| Formula | Space group | Functional | Modulus of rigidity (G) [GPa] | Young's modulus [GPa] | measured |
|---|---|---|---|---|---|
| KAgFe2S4 | #7 | r²SCAN | 12 | 32 | - |
| FeS2 | #122 | r2SCAN+rVV10 | 11 | 28 | FeS2 (Pa-3): shear modulus = 125.7 GPa (295 K, Voigt-Reuss-Hill average of measured elastic constants); FeS2 (pyrite, Pa-3): Young's modulus = 299.9 GPa |
| TmTe | I41md | r²SCAN | 41.6 | 104 | - |
| L12 CrPt3 | #221 | r²SCAN | 91 | 242 | - |